Computed values

crystal, space group, functional, remark, result, experiment
LuNiC2, Amm2, r²SCAN+D4, -, lattice constant a 3.446 Å; lattice constant b 4.449 Å; lattice constant c 5.909 Å, "a = 3.45, b = 4.479, c = 5.986 Å (295 K, powder X-ray diffraction, on the paper's own axes)"
L12 LaPd3, Pm-3m, revTPSS, -, energy of formation -0.75 eV/atom, -
sodium barium copper sulfide NaBa2Cu3S5, C2/m, rVV10, -, lattice constant a 16.634 Å; lattice constant b 5.582 Å; lattice constant c 10.439 Å; cell angle β 98.54 degrees, -
SbSeI, Pnma, DFT-PBE, without LO-TO splitting, top optical phonon 211 cm-1, "SbSeI (Pnma): highest zone-centre phonon = 206 cm⁻¹ (film, Raman scattering)"
rock-salt europium telluride, Fm-3m, LAK, -, net moment 3.50 μB/atom, -
cubic rubidium calcium fluoride, -, PBE0, -, volume 17.9 Å³/atom, volume = 17.56 Å³/atom (diffraction)
α-CsCl, Pm-3m, AM05, -, TO phonon at Γ 74.9 cm⁻¹, zone-centre TO phonon = 99 cm⁻¹ (infrared reflectivity oscillator fit)
CrCl2, Pnnm, r²SCANh, -, energy of formation -1.54 eV/atom, "formation enthalpy = -94.56 kcal/mol, or -1.367 eV/atom (298 K)"